Calculated properties

[GW (G₀W₀@PBE)] Al2SbAs in R3m, no. 160: computed smallest direct gap = 1.214 eV
[DFT (PBEsol)] AuTe2I in Pmma, no. 51, -1.2% biaxial strain in the (001) plane: energy relative to the unstrained cell = 1.693 meV/atom, mean in-plane stress, positive in tension = -0.756 GPa
[DFT (PBE)] WMoS4, 2D form, +1.5% biaxial strain in its plane: mean distance to the nearest neighbour = 2.424 Å, height between the outermost atoms = 3.104 Å, shortest distance from Mo to its first shell of neighbours = 2.427 Å, longest distance from Mo to its first shell of neighbours = 2.434 Å
[rev-vdW-DF2] MoReSe4 in P-6m2, no. 187: net moment = 0.06 μB per atom
[DFT (PBEsol)] Cr (chromium metal) in Im-3m, no. 229 (remark: doubtful): volume = 11.2 Å³ per atom [experiment: volume = 11.99 Å³/atom (diffraction)]
[DFT (LDA)] K2TaNbO6 in P4mm: energy of formation = -2.94 eV per atom
[r²SCAN+rVV10] ReMoS2Te2 in P3m1, no. 156: density of states within about 0.2 eV of the Fermi level = 0.479 states/eV per atom
[DFT (PBEsol)] KSbSeTe, 2D form: electron affinity = 4.50 eV